AuSb (space group I4/mmm) by PBEsol => ΔEf -0.02 eV per atom
Ba2HFI2 (space group P-4m2) by HSE06 => calculated band gap Eg 4.45 eV
tetragonal rutile stannic oxide by GW (G0W0 from PBEsol) => calculated band gap Eg 2.73 eV; vs measured: band gap 3.6 eV (300 K, optical)
CsYIn2I4Br2 (space group P1), +2% uniaxial strain along [001] by PBEsol (remark: doubtful) => lattice parameter a 8.305 Å, lattice constant b 8.284 Å, minimum first-shell coordination distance d_min of In 3.227 Å
rhombohedral ThCdNAs (space group #166) by PBEsol => atomic volume 20.2 Å3/atom
orthorhombic TiMoP (space group #59) by PBEsol => D(E) averaged from about 0.2 eV below to about 0.2 eV above EF 0.659 states/eV per atom, polycrystalline shear modulus in the Voigt-Reuss-Hill approximation 90.04 GPa, isotropic Young's modulus in the Voigt–Reuss–Hill (VRH) scheme 235.8 GPa, Drude plasma energy ħω_p averaged over directions 4.095 eV, directionally averaged resistivity–mean free path product 11.57 10⁻¹⁶ Ω m², polycrystalline Poisson's ratio ν (Hill average) 0.309
monoclinic Mg₂Sn₄BiAs₃ (space group #8) by PBEsol => ΔEf -0.10 eV per atom
tetragonal Nb₄CuSn (space group #97), using the Nb₄CuGa cell parameters by SevenNet-0 (machine-learned potential) (remark: without LO-TO splitting) => maximum zone-center phonon frequency (no LO-TO splitting) 285 cm^-1